crystal, symmetry, system, functional, calculated band gap [eV], measured
BiSbSe3, -, sheet, HSE06, 1.18, -
TiSeS, P-3m1, 2 + 2 superlattice, LDA, 0.00, -
tetragonal LiAg₃, "I4/mmm, #139", -, PBEsol, 0.00, -
InGaS2, -, sheet, LDA, 1.81, -
monoclinic AlIn₂GaN₄, "Cm, #8", "(1,1) superlattice", LDA (VWN), 0.73, -
CsLuS2, R-3m, -, PBEsol, 1.84, -
InGaTe₂, -, "ultrathin sheet, bilayer, parallel stacking, Te over Ga", PBE+D3(BJ), 0.84, -
TaTiNb2C2, P3m1, 1 + 1 superlattice, SCAN, 0.00, -
zinc-blende AlAs, -, -, PBE0, 2.91, band gap = 2.16 eV
InGaSeTe, -, ultrathin sheet, PBE+D3(BJ), 0.42, -
CaCl₂, -, "ultrathin sheet, untwisted bilayer, Cl over a subsurface Cl site of the other layer", PBEsol+D3(BJ), 5.39, -
Ga₂SeS, -, "ultrathin sheet, 180°-twisted bilayer, S-on-Ga stacking", PBE+D3(BJ), 1.71, -
trigonal GaAlN₂, "P3m1, #156", -, PW91, 3.05, -
AlInPAs, R3m, -, PBEsol, 0.96, -
trigonal Al₂AsP, "P3m1, #156", "(3,3) superlattice", r2SCAN, 1.91, -
trigonal WSeS, "P3̄m1, #164", "(2,2) superlattice", HSE06@PBE, 1.17, "WSeS (P3m1): optical gap = 1.84 eV (film, 1 layer, photoluminescence band centre)"
triclinic ScGaAlBP₄, "P1, #1", "(2,2) superlattice", r2SCAN, 1.09, -
SnBiSbS₄, -, "ultrathin sheet, two monolayers stacked with a 180° twist, sulfur above deeper-lying sulfur", PBE0@PBE, 1.52, -
MoS₂, -, "ultrathin sheet, bilayer, 180° twist, S above a hollow site", HSE06, 1.76, -
WSTe, -, "ultrathin sheet, bilayer, parallel stacking, S over W", HSE06, 0.49, -
Sc2TaVAl2As2, Pm, 2 + 2 superlattice, optB86b-vdW, 0.00, -
trigonal TaNbC₂, "P3̄m1, #164", -, PBE+SOC, 0.00, -
monoclinic Na₂Sb₂S₃Te, "Cm, #8", -, MS2, 1.03, -
tetragonal In₂AlPSb₂, "I4̄m2, #119", -, LDA, 0.28, -